Simulation summary

formula & symmetry & system & theory & net spin moment [μB/atom] & measured \\
\hline
Heusler TiCo2Sn & - & (110) face, 6.4 Å film & PBE & 0.04 & - \\
Ni-Fe compound NiFe & No. 12 & (001) face, 12.8 Å film & r2SCAN & 1.80 & - \\
Pd-Co compound PdCo2 & No. 164 & (10-10) face, 9.1 Å film & PBE & 1.31 & - \\
MnS2 & Pa-3 & - & LDA & 0.34 & - \\
Fe2Co6PdPtNi6 & No. 121 & - & PBE & 1.21 & - \\
Tl2FeGeTe4 & No. 121 & (100) face, 12.3 Å film & PBEsol & 0.50 & - \\
ordered HfVS1.5Se2.5 & - & 2D sheet & PBEsol & 0.16 & - \\
Co-Fe compound CoFe & No. 67 & - & PBE & 2.15 & Fe0.5Co0.5 (Pm-3m): saturation moment per atom = 2.42 μB (magnetization) \\
manganese telluride MnTe2 & No. 205 & (001) face, 6.4 Å film & PBE & 1.19 & - \\
Fe2SeTe & Pmmn & - & vdW-DF-cx & 0.90 & - \\
manganese bismuth arsenide Mn2BiAs & No. 187 & (11-20) face, 5.7 Å film & WC & 1.66 & - \\
Cu2SiO4 & No. 141 & - & r2SCAN & 0.29 & - \\
CuAu-type NiPt & - & - & rev-vdW-DF2 & 0.49 & NiPt (disordered, Fm-3m): saturation moment per atom = 0.25 μB (disordered, vibrating sample magnetometer) \\
rutile VO2 & - & - & PW91 & 0.33 & - \\
Fe-Co compound FeCo3 & - & (001) surface slab, about 8 Å thick ({111} on the underlying cubic axes), with Mn for the outermost Fe & PBEsol & 1.88 & - \\
LaMn2Si2 & I4/mmm & - & PBE & 0.71 & net moment = 0.688 μB/atom (give or take 0.08, the ferromagnetic component of a canted order, at 3 K, by neutron diffraction, on a powder) \\
fcc Co & - & - & PBE & 1.61 & saturation moment per atom = 1.7 μB (fcc, bulk phase value) \\
FeB & Cmcm & - & PBE & 0.69 & FeB (FeB type, Pnma): saturation moment per atom = 0.56 μB (bulk magnetic measurements) \\
MnNiSeTe & P3m1 & (11-20) surface, 5.8 Å film & PBE & 0.63 & - \\
Co-Ni compound CoNi & No. 166 & (10-10) face, 3.5 Å film & optB88-vdW & 1.28 & - \\
L12 Ni3Fe & No. 221 & (111) face, 10.2 Å film & revPBE & 1.24 & - \\
FeCo2Ni3 & P4mm & (110) surface, 6.9 Å film & r2SCAN & 1.47 & - \\
Mn-Ni-Ag-Ga compound MnNiAgGa & No. 99 & - & PBE & 0.82 & - \\
ordered FeAl0.5Ga0.5F5 & No. 12 & - & r2SCAN & 0.57 & - \\